Simulation summary

[r2SCAN meta-GGA] AgSe₂Tm (P3̄m1): atomic volume = 23.4 A^3/atom
[r2SCAN meta-GGA] arsenolamprite (arsenic): EPC constant λ at an n-type doping level of 0.05 electrons/atom (r2SCAN) = 0.55, logarithmic average phonon frequency ω_log at a doping of 0.05 electrons per atom in r2SCAN = 12.8 meV, anisotropic Tc at a doping of 0.05 electrons per atom (r2SCAN) = 2.5 K, superconducting critical temperature Tc with 0.05 added electrons per atom in r2SCAN = 2.3 K
[r2SCAN meta-GGA] ReScW₃ (R3m): bulk modulus B0 = 251 GPa
[r2SCAN meta-GGA] CaHf(BO3)2 (R-3): shear modulus of elasticity = 62 GPa, tensile modulus = 159 GPa
[Boltzmann equation in PET-MAD, on a structure that the potential relaxed and DFT didn't] AlBe₃₀CuTe₃₂ (P4̄3m), temperature: 300: direction-averaged lattice thermal conductivity at 300 K from the phonon BTE with a machine-learning interatomic potential = 26.34 W/m-K, κL along the highest-κL direction (BTE, MLIP, 300 K) = 26.34 W/m-K, lowest directional lattice thermal conductivity at 300 K from the Boltzmann transport equation with a machine-learning interatomic potential = 26.34 W/m-K, anisotropy factor κ_lat(max)/κ_lat(min) at T = 300 K from the BTE with MLIP force constants = 1.00, isotopically pure mean κL at 300 K (MLIP, BTE) = 31.16 W/m-K, MLIP-predicted mean relative line width of the phonon modes at 300 K from the Peierls-Boltzmann equation = 0.34 %
[r2SCAN meta-GGA] Ti4ZnB4 (Immm): calculated density = 5.10 g cm⁻³, ΔE vs. competing phases = 7 meV atom⁻¹, crystal binding energy relative to isolated atoms = 5.82 eV per atom, density of states at the Fermi energy = 0.33 per eV per atom
[DFT (PBEsol)] B₂Co₂Y (I4/mmm), (116) face, no spin: surface energy per unit area = 2.41 J/m^2
[r2SCAN meta-GGA] Be₂SiO₄ (beryllium silicate) (I4̄): atomic volume = 8.5 A^3/atom; vs measured: Be2SiO4 (R-3): volume = 8.85 Å³/atom (diffraction)
[Boltzmann equation in PET-MAD, on a structure that the potential relaxed and DFT didn't] Pt2GeP2S (P21), temperature: 300: direction-averaged lattice thermal conductivity at 300 K from the phonon BTE with a machine-learning interatomic potential = 30.54 W/m-K, κL along the highest-κL direction (BTE, MLIP, 300 K) = 31.49 W/m-K, lowest directional lattice thermal conductivity at 300 K from the Boltzmann transport equation with a machine-learning interatomic potential = 29.84 W/m-K, anisotropy factor κ_lat(max)/κ_lat(min) at T = 300 K from the BTE with MLIP force constants = 1.06, isotopically pure mean κL at 300 K (MLIP, BTE) = 31.58 W/m-K, MLIP-predicted mean relative line width of the phonon modes at 300 K from the Peierls-Boltzmann equation = 0.29 %
[r²SCAN, Reuss's bound at 300 K] ordered Mg₀.₅Cd₀.₅SiAs₂ (I4̄): bulk modulus (Reuss bound) at 300 K calculated with r²SCAN = 65.0 GPa
[r²SCAN+U] Cu₂Lu₂O₅ (Pna2₁): calculated density = 8.23 g cm⁻³, ΔE vs. competing phases = 21 meV atom⁻¹
[r²SCAN+U+rVV10] FO₄V₂ (Cm): calculated density = 3.56 g cm⁻³